tetragonal ZrPd5In4 (space group P4/mmm, tetragonal) by PBEsol => elastic tensor component C33 161.5 GPa, elastic tensor component C44 44.92 GPa, ν_H 0.386
monoclinic Bi3SbO6 (space group Pc, monoclinic) by SevenNet-0 (machine-learned potential) => volume 17.0 Å³/atom
AgSn4Se5 (space group I4/m) by r²SCAN => lattice parameter a 9.356 Å, c lattice constant 5.850 Å, ρ 6.340 g/cc, mean nearest-neighbour distance 2.924 Å, shortest interatomic contact 2.924 Å
SrLa2S2F4 (space group I4/mmm), (100) surface, 4.0 Å film by MS0 (remark: doubtful: it includes the strain energy of another functional's geometry) => surface energy 0.50 J/m2
trigonal Th2N2S (space group P-3m1, trigonal), substitutional arsenic impurity at the sulfur site (As_S), substituted fraction x = 1/6 by r2SCAN+rVV10 (remark: doubtful: the moment doesn't fit the electron count, so bands are partly filled on this k-mesh) => net spin magnetisation per cell 0.728 Bohr magnetons, max. atomic spin moment m_s 0.231 Bohr magnetons
monoclinic Mg6Pt5Au (space group P2/m, monoclinic), neutral missing platinum atom (V_Pt) (next to 8 Mg and 4 Pt), 24-atom simulation cell, with respect to the elemental phases by MACE-MPA-0 (machine-learned potential) => formation enthalpy 1.83 eV
Cd3HgS4 (space group Pm) by Stillinger-Weber (force field) => volume 24.9 Å³/atom
cubic EuPtGe (space group P2_13, cubic) by PBEsol => magnetic moment 2.31 Bohr magnetons per atom
tetragonal FeGe2 (space group I4/mcm, tetragonal) by HSE06 => average DOS within approximately ±0.4 eV of the Fermi level 0.223 states/eV per atom, spin polarization P close to the Fermi level 31.46 %, max. atomic spin moment m_s 2.543 Bohr magnetons [expt.: ordered moment 1.2 μB (for Fe)]
orthorhombic Ag2In (space group Cmcm, orthorhombic), (001) facet, thickness t = 7.2 Å by HSE06 => calculated E_g 0.00 eV
Nb3Te2 (space group I4/mmm), sheet, 1 layer by rev-vdW-DF2 => average DOS within approximately ±0.2 eV of the Fermi level 0.511 states/eV per atom
Nb5Mo4Cu (space group P4/mmm), neutral Mo vacancy (8-fold site), 40-atom cell, from the pure elements by SevenNet-0 (machine-learned potential) => formation enthalpy 2.43 eV